Calculated properties

MgTe(001) (Fm-3m), film 17.9 angstroms in thickness by r2SCAN meta-GGA => computed minimum vertical band gap 1.333 eV; vs expt.: bulk MgTe (F-43m): band gap 3.6 eV
yellow TlI, 2D sheet, 2L by HSE06@PBE => computed minimum vertical band gap 2.933 eV; vs expt.: bulk TlI (Cmcm): band gap 2.79 eV